Q: What does PBEsol give for CdPbSSe [R3m, rhombohedral]?
A: The electron effective mass is 0.21 mₑ.

Task: estimate the r2SCAN result for La2SSe2 [P-6m2].
Answer: lowest optical phonon frequency at Γ (imaginary shown as negative) -46.00 1/cm

Task: estimate the revPBE result for TaSiCSn [Cm, monoclinic] (0.5 GPa).
Answer: average DOS within approximately ±0.4 eV of the Fermi level 0.353 states/eV per atom

Q: What does GFN1-xTB (tight binding) give for β-CuBr?
A: The average volume per atom is 25 Å³/atom.
Measurements on CuBr (P63mc) find a volume of 23.77 Å³/atom (diffraction).

Task: estimate the PBE result for rock-salt ScSb [Fm3̄m, cubic].
Answer: average volume per atom 26 Å³/atom
Experiment gives it a volume of 25.14 Å³/atom (diffraction).

Q: What does PBE give for ordered Sc₀.₅In₀.₂₅Al₀.₂₅N [P2/m, monoclinic]?
A: The bulk modulus is 197 GPa.

Task: estimate the revPBE+D3(BJ) result for Mg₂ZnO₃ [P3̄m1, trigonal] (uniaxial strain ∥ [0001]: +2%).
Answer: average volume per atom 10 Å³/atom

Q: What does PBE give for Cd2ZnTe3 [Cm] (-0.5% uniaxial strain along [001])?
A: The a is 23.76 angstrom, the b-axis lattice constant is 4.586 angstrom, the cell parameter along the c axis is 7.897 angstrom, the ρ_calc is 5.500 g cm⁻³, the average nearest-neighbor distance is 2.753 angstrom and the shortest Zn–neighbor distance in the first coordination shell is 2.683 angstrom.

Task: estimate the PBE result for Mo₃ReS₈ [Pmm2, orthorhombic] ((010) in-plane biaxial strain of -4.5%).
Answer: calculated VBM–CBM gap 0.0 eV

Q: What does PBE give for MgFe2O4 [I41/amd]?
A: The formation enthalpy is -1.6 eV atom⁻¹.
When MgFe2O4 (Fd-3m) is measured, the formation enthalpy is -349.9 kcal/mol (298 K).

Q: What does PBE give for Ta2CN [Imm2]?
A: The average volume per atom is 11 Å³/atom.

Task: estimate the rev-vdW-DF2 result for ZrTiGe2 [R-3m] (+1.6% uniaxial strain along [0001], other dimensions held) (remark: doubtful).
Answer: mean carrier speed at the Fermi energy 3.727 10⁵ m/s

Q: What does HSE06@PBE give for Ta₃SbO₁₀ [Pm, monoclinic]?
A: The calculated direct gap E_g,dir is 3.183 eV.

Q: What does TPSS give for A15 Mo₃Pt (uniaxial strain ∥ [111]: -2.4%)?
A: The average DOS within approximately ±0.2 eV of the Fermi level is 0.965 states/eV per atom.

Q: What does PBE give for Zr₅CuPb₃ [P6₃/mcm, hexagonal] (1 GPa)?
A: The average volume per atom is 22 Å³/atom.

Task: estimate the r2SCAN result for a sheet of NbWTe₄.
Answer: average DOS within approximately ±0.2 eV of the Fermi level 0.574 states/eV per atom

Task: estimate the SCAN result for ordered Sc₀.₂₅In₀.₇₅N [Pm3̄m, cubic] (+2.4% uniaxial deformation along [111], cell otherwise fixed) (remark: doubtful: the gap is so narrow that the bands may be crossed or inverted).
Answer: calculated direct gap E_g,dir 0.554 eV

Q: What does PBEsol give for CuPt-ordered In₀.₅Ga₀.₅As [R3m, rhombohedral] ((0001) in-plane biaxial strain of +1%)?
A: The lowest optical phonon frequency at Γ (imaginary shown as negative) is 47.10 1/cm.

Q: What does MACE-MPA-0 (machine-learned potential) give for MgCuZnO₃ [P3m1, trigonal] (remark: without LO-TO splitting)?
A: The ω_max(Γ) is 510 1/cm.

Task: estimate the PBE result for BaSrLaRuO₆ [R3, rhombohedral] ((0001) in-plane biaxial strain of -3%).
Answer: a 5.924 angstrom, cell parameter along the c axis 15.40 angstrom, ρ_calc 5.970 g cm⁻³, average nearest-neighbor distance 2.140 angstrom, shortest Ba–neighbor distance in the first coordination shell 2.684 angstrom and longest Ba–X distance (X = first-shell neighbor) 3.150 angstrom

Task: estimate the SevenNet-l3i5+D3(BJ) (machine-learned potential) result for ordered HfSnSe₁.₅S₂.₅ [Cm, monoclinic] (shear strain of +4.5% between the [010] and [100] directions).
Answer: energy difference ΔE with respect to the unstrained lattice 4.679 meV per atom and shear stress component 1.422 GPa

Q: What does PBEsol give for ordered Na₁.₅Li₀.₅O [Pn3̄m, cubic]?
A: The average volume per atom is 13 Å³/atom.

Task: estimate the PBE result for In2Ga3As5 [Imm2] (-0.8% biaxial strain in the (001) plane).
Answer: energy difference ΔE with respect to the unstrained lattice 1.010 meV per atom and ⟨σ_∥⟩ (tension positive) -0.725 GPa

Task: estimate the PBEsol result for ordered ScAl₀.₅Ga₀.₅O₃ [Cm, monoclinic].
Answer: electron effective mass 0.57 mₑ

Task: estimate the PBE result for Cd2Hg2S2TeSe [Pm].
Answer: a 7.588 angstrom, b-axis lattice constant 4.382 angstrom, cell parameter along the c axis 7.612 angstrom, ρ_calc 6.237 g cm⁻³, average nearest-neighbor distance 2.641 angstrom and interaxial angle β in the conventional cell 109.4 deg

Task: estimate the SCAN result for LaRu₂Ge₂ [I4/mmm, tetragonal] ((110) in-plane biaxial strain of +1%).
Answer: average DOS within approximately ±0.2 eV of the Fermi level 0.439 states/eV per atom

Q: What does HSE06@PBE give for Hf₃SnO₈ [P4̄m2, tetragonal] (6 GPa)?
A: The calculated direct gap E_g,dir is 4.484 eV.

Task: estimate the GLLB-SC result for 3C-SiC.
Answer: calculated VBM–CBM gap 2.5 eV
Experimentally, it has a band gap of 2.3 eV (3C, indirect).

Task: estimate the PBEsol0 result for ordered ZnSe₀.₅Te₀.₅ [P3m1, trigonal].
Answer: calculated VBM–CBM gap 1.6 eV
In experiments on ZnSe0.5Te0.5 (alloy, F-43m), the band gap is 2.12 eV.

Q: What does PBE give for Mg3GaC [Pm-3m]?
A: The average DOS within approximately ±0.2 eV of the Fermi level is 0.338 states/eV per atom, the polycrystalline shear modulus in the Voigt-Reuss-Hill approximation is 43.63 GPa, the isotropic Young's modulus in the Voigt–Reuss–Hill (VRH) scheme is 106.3 GPa, the elastic modulus C11 is 125.4 GPa, the elastic modulus C12 is 31.68 GPa and the elastic modulus C44 is 41.60 GPa.

Q: What does PBE give for AuAlO₂ [R3̄m, rhombohedral]?
A: The average volume per atom is 11 Å³/atom.

Q: What does PET-OMat-S (machine-learned potential) give for Rb2PdTe2 [Immm] (+3% biaxial strain in the (001) plane, other dimensions held)?
A: The lowest optical phonon frequency at Γ (imaginary shown as negative) is 38.87 1/cm.